First-principles data

compound, symmetry, case, expt., theory, remark, result
Y3PdIn5, #189, +1.5% [1-100] uniaxial strain, -, r²SCAN, -, "density of states within about 0.2 eV of the Fermi level 0.297 states/eV per atom; energy relative to the unstrained cell 1.623 meV/atom; uniaxial stress, positive in tension 1.466 GPa"
NbIr2Co, #123, -, -, HSE, -, theoretical band gap 0.0 eV
zircon-type ytterbium orthoarsenate, -, -, -, HSE12, 4f levels left out, theoretical band gap 6.5 eV
Nb5Ir4Pd, #123, -1% [001] uniaxial strain, -, MACE-MPA-0 (machine-learned potential), -, "energy relative to the unstrained cell 1.576 meV/atom; uniaxial stress, positive in tension -3.115 GPa"
Mg2Mn4Se4TeS, Cm, -, -, r²SCAN, -, largest spin moment on one atom 4.349 μB
CaNi2Pd2Al6, #38, -, -, GGA-PBEsol, -, lowest optical phonon at the zone centre (negative if imaginary) 104.5 cm⁻¹
Sc2AlNbO7, Cm, -, -, HSE12, -, theoretical band gap 6.2 eV
Zn5CdB2P2O14, #1, -, -, GGA-PBEsol, -, mean electron mass 0.44 m_e
UHg2, #191, (0001) plane strained biaxially by +3.6%, -, GGA-PBEsol, -, strain normal to the (0001) plane -2.350 %
MnAu2Ga, #225, cell parameters taken from MnRh2Ga, -, r²SCAN, -, mean distance to the nearest neighbour 2.610 Å; mean distance from the Au site to its 8 nearest neighbours 2.610 Å
Ti5Ni3, #123, -, -, SevenNet-0 (machine-learned potential), -, lowest optical phonon at the zone centre (negative if imaginary) 62.26 cm⁻¹
V4RhPt, #216, "under biaxial strain of +3.6% in the (001) plane, other dimensions fixed", -, GGA-PBEsol, -, theoretical band gap 0.0 eV
Mo3Pt2Cu3, R32, -, -, r²SCAN-L, -, density of states within about 0.2 eV of the Fermi level 0.550 states/eV per atom
MnC2N2S2, #12, 120° spin-spiral state, "MnC2N2S2 (C2/m): ordered moment 4.02 μB (for Mn, 1.5 K, neutron powder diffraction)", LDA+U, -, largest spin moment on one atom 4.476 μB; energy relative to the parallel start -33.02 meV per Mn atom
Pd2Al, C2/m, -, -, HSE, -, density of states within about 0.2 eV of the Fermi level 0.221 states/eV per atom
RuPN, #14, -, -, GGA-PBEsol, -, energy of formation -0.2 eV/atom